[r²SCAN] TlMgBiI6 (space group P312): electron effective mass = 1.17 electron masses
[HSE06] Chevrel-phase NpMo6Se8, +1% equibiaxial strain in (0001): largest spin moment on one atom = 3.319 μB
[LDA] Mg2Al2Se5 (space group P-3m1), +4.5% shear strain between [1-100] and [0001]: computed smallest direct gap = 1.086 eV
[LDA] ZrTi4O10 (space group P-3m1): computed smallest direct gap = 2.520 eV; vs observed: Ti0.8Zr0.2O2 (I41/amd): band gap 3.29 eV (nanostructure, UV/vis spectroscopy)
[GGA-PBEsol] InAl4PSb4 (space group I-4): formation energy = -0.2 eV per atom
[GGA-PBEsol] Cu2CdGeTe4 (space group I-42m), +1% uniaxial strain along [001]: volume = 28 Å³ per atom
[PET-MAD-S 1.6 (machine-learned potential)] ZnHg4Se2Te3 (space group Cm): formation energy = -0.3 eV per atom
[PBEsol+D3] MgSnCl6 (space group R-3): elastic constant C13 = 26.03 GPa, elastic constant C33 = 69.62 GPa, elastic constant C44 = 26.35 GPa, Poisson's ratio (Hill average) = 0.255, longitudinal speed of sound in a polycrystal = 4.556 km/s, transverse speed of sound in a polycrystal = 2.614 km/s
[HSE06] CdZn3Se2Te2 (space group R3m): computed band gap = 1.5 eV
[HSE06] La2STeH2 (space group P-3m1), uniaxially strained by +1% along [1-100]: lattice constant a = 4.161 Å, lattice constant c = 8.156 Å, density = 6.003 g/cm³, mean distance to the nearest neighbour = 2.636 Å, shortest distance from S to its first shell of neighbours = 3.018 Å, longest distance from S to its first shell of neighbours = 3.059 Å
[MACE-MPA-0 (machine-learned potential)] Ni6Al5Sn (space group Cmmm): shear modulus (Hill average) = 47.69 GPa, Young's modulus (Hill average) = 130.2 GPa, Poisson's ratio (Hill average) = 0.365, longitudinal speed of sound in a polycrystal = 5.812 km/s, transverse speed of sound in a polycrystal = 2.680 km/s, elastic Debye temperature = 386.0 K
[GGA-PBEsol] IrCu4Ag (space group P3m1): lowest optical phonon at the zone centre (negative if imaginary) = 44.06 cm⁻¹